formula & symmetry & case & theory & remark & work function [eV] & experimental value \\
\hline
calcium hexaboride (CaB$_{6}$) & Pm$\bar{3}$m, no. 221 & (110) surface, film thickness 8.8 Å & PBE & - & 5.08 & CaB6 (Pm-3m): work function 2.86 eV (Richardson constant 2.6 A/cm2K2) \\
Ti3CN2 & Immm & (001) surface, 4.5 Å film & PBEsol & - & 3.21 & - \\
TiAsI & P3m1, no. 156 & sheet, number of layers: 2 & LDA+SOC & doubtful & 5.55 & - \\
WVO4 & Cmmm & (010) surface, 3.4 Å film & PBE & - & 4.83 & - \\
Pt2GeSi & - & (100) film, about 7 Å thick (on the ordered crystal's own axes), with Sn for the outermost Ge & PBEsol & - & 4.75 & - \\
Pb2SnSeTe2 & P-3m1 & (10-10) surface, 3.9 Å film & r2SCAN+rVV10 & - & 4.09 & - \\
3R-niobium disulfide & - & sheet, number of layers: 2 & LDA & - & 6.44 & - \\
pyrite-type palladium diselenide & - & (001) surface, film thickness 12.5 Å & PBE & - & 4.93 & PdSe2 (puckered pentagonal layered, Pbca): work function 4.88 eV (film, 20 layers, Kelvin probe force microscopy) \\
CaMg2 & P63/mmc & (10-10) surface, 10.8 Å film & PBEsol & - & 3.15 & - \\
ZrW$_{2}$TiC$_{4}$ & C2/m, no. 12 & (010) surface, film thickness 4.7 Å & PBE & - & 4.05 & - \\
3R-niobium diselenide & - & sheet, number of layers: 2 & LDA & doubtful: the result may have an error that comes from the set-up or the analysis & 5.84 & NbSe2 (P63/mmc): work function 5.9 eV \\
Nb2S3Te & Pmn21 & sheet, 4 layers & PBEsol & doubtful & 5.83 & - \\